DFT results

Ge1 O6 Si1 Sn1 in P2 by SevenNet-0 (machine-learned potential) → lowest optical phonon at the zone centre (negative if imaginary) -102.8 cm⁻¹
Cd3 Hg3 Se8 Zn2 in Cmm2 by GGA-PBE → calculated smallest direct gap 0.149 eV
La1 Nb1 O6 Pb2 in Pmm2 by HSE06@PBE → calculated smallest direct gap 3.126 eV
Pb1 S2 Zn1 in P4mm, P = 1 GPa by rev-vdW-DF2 → volume 22 Å³/atom
rhombohedral lanthanum aluminate, P = 2 GPa by GGA-PBEsol → density 6.649 g/cm³, mean distance to the nearest neighbour 2.010 Å, shortest distance from Al to another atom 1.892 Å [experimental value: LaAlO3 (rhombohedral perovskite, R-3c) at ambient pressure: density = 6.51 g/cm³]
S1 Te1 W1 in P-6m2 by GGA-PBE (remark: doubtful: the gap is so narrow that the bands may be crossed or inverted) → calculated smallest direct gap 0.200 eV
magnesium phosphide (Mg3P2) in P-3m1, (0001)-plane biaxial strain: -1% by PET-OMat-S (machine-learned potential) → volume 19 Å³/atom [experimental value: unstrained Mg3P2 (Pn-3m): volume = 20.75 Å³/atom (diffraction)]
Ce1 Cu2 Se4 Y1 in C2/m by GGA-PBEsol → volume 23 Å³/atom